Neutral antisite Te on the Sr sublattice (TeSr) (next to 2 Ge, 3 I and 1 Te) in Sr4GeTeI2 in P2/m, No. 10 (supercell of 32 atoms) was studied in HSE06, where its calculated largest spacing between adjacent energy levels near the Fermi level equals 0.943 eV and its calculated occupied-unoccupied gap equals 0.943 eV.
Vanadium on the Zn site (site 1 of 2) in Zn2CdMgTe4 in I-4, No. 82 (1 out of 8) was studied in HSE06 (remark: doubtful), where its calculated largest spacing between adjacent energy levels near the Fermi level equals 1.435 eV.
Within LAK, Cs4BeP2 in R-3m is found to have a calculated largest spacing between adjacent energy levels near the Fermi level of 1.278 eV and a calculated occupied-unoccupied gap of 1.278 eV.
HgCN2 (mercury(II) cyanamide) in P2_1/c, No. 14 was studied in DD-PBE0+SOC, where its calculated largest spacing between adjacent energy levels near the Fermi level equals 3.683 eV and its calculated occupied-unoccupied gap equals 3.683 eV.
Within M08-HX, a neutral O vacancy (site 4 of 5) in Sn3GeO5 in P21 (36-atom cell) is found to have a calculated largest spacing between adjacent energy levels near the Fermi level of 4.292 eV and a calculated occupied-unoccupied gap of 4.292 eV.
Cu substituting for Ta in Ca2Ta2O7 in Fd-3m (1 in 8) was studied in PBEsol (remark: doubtful: the cell isn't fully relaxed), where its calculated largest spacing between adjacent energy levels near the Fermi level equals 2.911 eV and its calculated occupied-unoccupied gap equals 0.000 eV.
Within GW (G0W0 from r²SCAN), LiNbO3-type MgTiO3 in R3c is found to have a calculated largest spacing between adjacent energy levels near the Fermi level of 5.702 eV and a calculated occupied-unoccupied gap of 5.702 eV. In the lab, MgTiO3 (R-3) shows a band gap of 3.7 eV (298 K).
Ag on the Zn site (AgZn) in zinc aluminate spinel (1 out of 8) was studied in HSE06, where its calculated largest spacing between adjacent energy levels near the Fermi level equals 4.019 eV, its calculated occupied-unoccupied gap equals 0.961 eV, its M_tot per cell equals 1 Bohr magnetons and its maximum atom-resolved spin moment equals 0.501 Bohr magnetons.
Al3Sc4N7 in C2/m, No. 12 was studied in HSE06, where its calculated largest spacing between adjacent energy levels near the Fermi level equals 1.764 eV and its calculated occupied-unoccupied gap equals 1.764 eV.
A Rb-for-K substitution (site 2 of 2) in K$_2$NaNbO$_4$ in I-4, no. 82 (substituted fraction x = 1/10) was studied in optB88-vdW, where its calculated largest spacing between adjacent energy levels near the Fermi level equals 4.125 eV and its calculated occupied-unoccupied gap equals 4.125 eV.
Within LDA, B-tantalum pentoxide is found to have a calculated largest spacing between adjacent energy levels near the Fermi level of 2.964 eV and a calculated occupied-unoccupied gap of 2.964 eV. Experimentally, Ta2O5 (Amm2) has a band gap of 4.0 eV (powder, diffuse reflectance).
Within HSE06, Br on the O site (BrO) (6-fold site) in Mg2BaO3 in Immm, No. 71 (doped with 16.7% bromine) is found to have a calculated largest spacing between adjacent energy levels near the Fermi level of 3.532 eV and a calculated occupied-unoccupied gap of 0.000 eV.
InGaAl4As6 in P3m1 was studied in HSEsol, where its calculated largest spacing between adjacent energy levels near the Fermi level equals 1.298 eV and its calculated occupied-unoccupied gap equals 1.298 eV.
S on the As site (SAs) in Al2InP2As in P6_3mc, No. 186 (1 out of 8) was studied in HSE06, where its calculated largest spacing between adjacent energy levels near the Fermi level equals 1.034 eV and its calculated occupied-unoccupied gap equals 0.000 eV.
gallium antimonide-I was studied in r²SCAN, where its calculated largest spacing between adjacent energy levels near the Fermi level equals 0.414 eV and its calculated occupied-unoccupied gap equals 0.414 eV. Experiment gives it a band gap of 0.72 eV (sphalerite).
Within r²SCANh, CdCs3Cl5 in I4/mcm, No. 140 is found to have a calculated largest spacing between adjacent energy levels near the Fermi level of 4.910 eV and a calculated occupied-unoccupied gap of 4.910 eV.
As on the S site (AsS) in InCu2BS4 in I-4, No. 82 (1 out of 20) was studied in r²SCAN, where its calculated largest spacing between adjacent energy levels near the Fermi level equals 1.188 eV and its calculated occupied-unoccupied gap equals 0.060 eV.
Within HSE06, AuGa5Te8 in C2 is found to have a calculated largest spacing between adjacent energy levels near the Fermi level of 0.620 eV and a calculated occupied-unoccupied gap of 0.620 eV.
Within r²SCAN, Ag2Cr2SbS6 in C2/m, No. 12 is found to have a calculated largest spacing between adjacent energy levels near the Fermi level of 0.343 eV and a calculated occupied-unoccupied gap of 0.343 eV.
P on the Ge site (PGe) (site 3 of 5) in SnGe5Si8 in Imm2, No. 44 (1 out of 10) was studied in TM, where its calculated largest spacing between adjacent energy levels near the Fermi level equals 0.263 eV and its calculated occupied-unoccupied gap equals 0.000 eV.
Within DD-r²SCANH, Au substituting for Zn (site 4 of 4) in Zn4STe3 in P3m1 (1 in 16) (remark: doubtful) is found to have a calculated largest spacing between adjacent energy levels near the Fermi level of 0.869 eV, a M_tot per cell of 0.000 Bohr magnetons and a maximum atom-resolved spin moment of 0.000 Bohr magnetons.
Within r²SCAN, Ba2PbB6O12 in R-3 is found to have a calculated largest spacing between adjacent energy levels near the Fermi level of 4.540 eV and a calculated occupied-unoccupied gap of 4.540 eV.
Ga on the Ge site (GaGe) in Bi2Ge3O9 in P6_3/m, No. 176 (1 out of 6) was studied in r²SCAN+D3(BJ), where its calculated largest spacing between adjacent energy levels near the Fermi level equals 3.606 eV and its calculated occupied-unoccupied gap equals 0.000 eV.
A neutral Bi vacancy in BiCrF6 in R-3 (32-atom cell) was studied in DSH (remark: doubtful), where its calculated largest spacing between adjacent energy levels near the Fermi level equals 5.492 eV.
Ga on the Ag site (GaAg) in delafossite silver indium oxide in R-3m, No. 166 (1 out of 7) was studied in r²SCANh, where its calculated largest spacing between adjacent energy levels near the Fermi level equals 0.975 eV and its calculated occupied-unoccupied gap equals 0.975 eV. When undoped AgInO2 (α, delafossite, R-3m) is measured, the band gap is 1.92 eV.
Within HISS, Sn5InO3F3Br3 in P1, No. 1 (pair in the close arrangement) is found to have a calculated largest spacing between adjacent energy levels near the Fermi level of 2.713 eV and a calculated occupied-unoccupied gap of 2.713 eV.
Neutral antisite Mo on the W sublattice (MoW) in MoWAs2Br2 in P3m1, No. 156 (supercell of 24 atoms) was studied in evGW0@r²SCAN, where its calculated largest spacing between adjacent energy levels near the Fermi level equals 0.919 eV and its calculated occupied-unoccupied gap equals 0.919 eV.
Within r²SCAN, VNaCs2O4 in P2_1/m, No. 11 is found to have a calculated largest spacing between adjacent energy levels near the Fermi level of 4.373 eV and a calculated occupied-unoccupied gap of 4.373 eV.
Within LDA+U, Pt substituting for Ti in tetragonal SrTiO3 in I4/mcm (1 in 8) is found to have a calculated largest spacing between adjacent energy levels near the Fermi level of 1.715 eV and a calculated occupied-unoccupied gap of 1.715 eV. As measured, undoped SrTiO3 (perovskite, I4/mcm) has a band gap of 3.26 eV (single crystal, 3 K, optical absorption).
Within PBE0, Mn substituting for Hf in cubic Hf3N4 in I-43d (1 in 12) (remark: doubtful: the moment doesn't fit the electron count, so bands are partly filled on this k-mesh) is found to have a calculated largest spacing between adjacent energy levels near the Fermi level of 0.790 eV, a calculated occupied-unoccupied gap of 0.000 eV, a M_tot per cell of 3.75 Bohr magnetons and a maximum atom-resolved spin moment of 3.622 Bohr magnetons. In the lab, undoped Hf3N4 (I-43d) shows a band gap of 2.05 eV (soft X-ray absorption and emission spectroscopy).
Within sX-LDA, a neutral S interstitial (S_{i}) in HfPbTl2S4 in C2/c, No. 15 (supercell of 32 atoms) is found to have a calculated largest spacing between adjacent energy levels near the Fermi level of 1.329 eV and a calculated occupied-unoccupied gap of 1.329 eV.
Within DD-RSH-CAM, P on the N site (PN) in CsC2N2I3 in Pmmn, No. 59 (1 out of 8) is found to have a calculated largest spacing between adjacent energy levels near the Fermi level of 5.420 eV and a calculated occupied-unoccupied gap of 5.420 eV.